| formula | space group | system | method | remark | result | measured |
|---|---|---|---|---|---|---|
| (100)-oriented ordered PbSe$_{0.5}$Te$_{0.5}$ surface | I4$_1$/amd, #141 | 12.6 Å slab | BLYP | - | computed band gap 1.00 eV | bulk PbSe0.5Te0.5 (alloy, Fm-3m): band gap = 0.3 eV (300 K, optical gap) |
| Ti$_4$CSb$_2$ | - | (001) film, ca. 14 Å thick, in the ordered crystal's own setting | PBEsol | - | WF 3.74 eV | - |
| BeCdZnTe$_3$ | P3m1, #156 | - | mBEEF | doubtful: it includes the strain energy of another functional's geometry | heat of formation -0.45 eV per atom | - |
| LaYO3 | R-3 | - | HSE06 | - | volume 15.9 Å³ per atom | - |
| CoCu | R-3m | Au substituting for Cu (next to 3 Co and 9 Cu), 25% Au | r²SCAN | - | a 2.592 Å; lattice parameter c 50.09 Å; doped-site bond distance d$_{avg}$, averaged over the 12 nearest neighbours 2.693 Å; ΔV/V (per-atom volumes) 9.245 % | - |
| AgGaO$_2$ | Pna2$_1$, #33 | - | SevenNet-0 (machine-learned potential) | - | volume 14.2 Å³ per atom | volume = 13.59 Å³/atom (293 K, diffraction) |
| PtSnSe | - | (100) film, about 9 Å thick, with Si for the outermost Sn | LDA | - | computed lowest direct band-gap energy E$_{dir}$ 0.297 eV | - |
| NbOBr$_2$ | C2, #5 | sheet, 1 ML | rVV10 | - | heat of formation -1.78 eV per atom | - |
| Pb$_7$SSe$_2$Te$_4$ | P1, #1 | Cl atom occupying a Te lattice site (Cl$_\text{Te}$) (site 4 of 4), 1-in-8 replacement | PBEsol | - | a 4.441 Å; b 9.894 Å; lattice parameter c 10.82 Å; doped-site bond distance d$_{avg}$, averaged over the 6 nearest neighbours 3.210 Å; ΔV/V (per-atom volumes) -0.529 % | - |
| BaTaSe3 | P63/mmc | Sc substituting for Ba, 1 in 6 | LDA | - | DOS within ~0.4 eV of E$_F$ 0.410 states/eV per atom | - |
| LaTiAlGe$_2$ | I$\bar{4}$m2, #119 | neutral antisite Al on the La sublattice (Al$_\text{La}$), 25-site supercell, all Δμ = 0 relative to the elemental phases | PBEsol | - | E$_{form}$ 3.63 eV | - |
| Pt$_2$NiCu$_5$ | Pbam, #55 | neutral antisite Cu on the Ni sublattice (Cu$_\text{Ni}$), 32-site supercell, all Δμ = 0 relative to the elemental phases | vdW-DF2 | doubtful: it includes the strain energy of another functional's geometry | E$_{form}$ -0.11 eV | - |